compound & symmetry & system & theory & remark & result & experimental value \\
\hline
Zr2Ru & I4/mmm & - & GGA-PBEsol & - & resistivity ρ at 300 K 22.4 micro-ohm cm & - \\
Ta$_3$NbRh$_4$In$_2$ intermetallic & Amm2 & +1.6% biaxial strain in the (010) plane, other dimensions held & r2SCAN meta-GGA & without LO-TO splitting & highest phonon wavenumber at q = 0 (without LO–TO splitting) 233 cm⁻¹ & - \\
PdCuGa$_2$ intermetallic & P4/mmm & - & r2SCAN meta-GGA & - & ρ 9.196 g/cm³; mean nearest-neighbor separation 2.642 Å; a-axis length 4.075 Å; unit cell dimension c 3.365 Å; ⟨d⟩ from the Ga site to its 8 NNs 2.642 Å & - \\
Ga$_3$Al$_2$AsSb$_4$ & Imm2 & +0.75% uniaxial strain along [010] & GGA-PBEsol & - & total energy per atom referenced to zero strain 0.397 meV/atom; uniaxial stress (tension positive) 0.615 GPa & - \\
FeSi & Pm-3m & +2% biaxial strain in the (110) plane & GGA-PBEsol & - & total energy per atom referenced to zero strain 10.33 meV/atom; mean in-plane normal stress in the tension-positive convention 7.889 GPa & - \\
calcium fluoride (CaF$_2$) & Fm$\bar{3}$m & started as fluorite & GGA-PBEsol & without LO-TO splitting & highest phonon wavenumber at q = 0 (without LO–TO splitting) 319 cm⁻¹ & highest zone-centre phonon 323 cm⁻¹ (fluorite, single crystal, 300 K, Raman spectroscopy) \\
La$_4$N$_2$S$_3$ & C2/c & +3% uniaxial strain along [010], other dimensions held & r2SCAN meta-GGA & - & total energy per atom referenced to zero strain 8.811 meV/atom; uniaxial stress (tension positive) 3.723 GPa & - \\
ZrFeRhGa intermetallic & F$\bar{4}$3m & +1.5% biaxial strain in the (001) plane & r2SCAN meta-GGA & - & mean density of states in a window of roughly ±0.2 eV centred on E$_F$ 0.104 states/eV per atom; total energy per atom referenced to zero strain 6.847 meV/atom; mean in-plane normal stress in the tension-positive convention 4.952 GPa & - \\
Sc$_3$ZnGa$_2$ intermetallic & P4/mmm & - & GGA-PBEsol & - & volume per atom 18.1 Å3/atom & - \\
WRuCoPd intermetallic & Pmmm & - & HSE06 hybrid DFT & without LO-TO splitting & highest phonon wavenumber at q = 0 (without LO–TO splitting) 255 cm⁻¹ & - \\
AgSc$_2$AsSe$_2$ & I$\bar{4}$m2 & - & LC-ωPBE & - & theoretical energy band gap 6.54 eV & - \\
Cu2CdTiS4 & I-42m & -1.5% uniaxial strain along [100] & GGA-PBEsol & doubtful & mean electronic dielectric constant ε$_∞$ 11.21; isotropically averaged refractive index n(λ → ∞) 3.348 & - \\